Computed values

crystal & space group & case & theory & remark & result & experimental value \\
\hline
Lu3HfN4 & Cmmm & start: r²SCAN & G₀W₀@r2SCAN & a lower bound & lifetime of holes at 2 eV by G0W0 32.9 fs; inelastic mean free path of holes at 2 eV by G0W0 15.1 nm & - \\
Li6CaPb2Bi & Immm & - & r²SCAN & - & density 4.87 g/cm³; cohesive energy 2.33 eV/atom; states at Fermi level 0.628 per eV per atom & - \\
orthorhombic vanadium disilicide & Ccce & - & r²SCAN & - & volume 12.5 Å³ per atom & VSi2 (P6422): volume = 12.82 Å³/atom (diffraction) \\
monoclinic HfCu2Se3 & C2/m & temperature: 300 & derived from AMSET without the carriers' screening of phonons (r2SCAN's bands fitted to HSE06's, with spin-orbit coupling), and from the phonons' Boltzmann equation (r2SCAN+rVV10) & - & peak figure of merit with holes at 600 K for the lattice scaled from 300 K 0.43 & - \\
rhombohedral Y2Si7O2 & R-3m & - & HSE06 & - & calculated least direct gap 2.03 eV & - \\
tetragonal Pt10Pd5Zr4Sc & P4/m & - & revTPSS & - & calculated band gap 0.00 eV & - \\
tetragonal Al2GaZn(110) slab & P4/mmm & - & r2SCAN+rVV10 & - & surface energy 0.98 J/m² & - \\
BaSrCu2As2 & P-3m1 & - & r2SCAN, with independent particles & - & film's extinction coefficient k at 365 nm 1.72; film's refractive index n at 365 nm 2.50 & - \\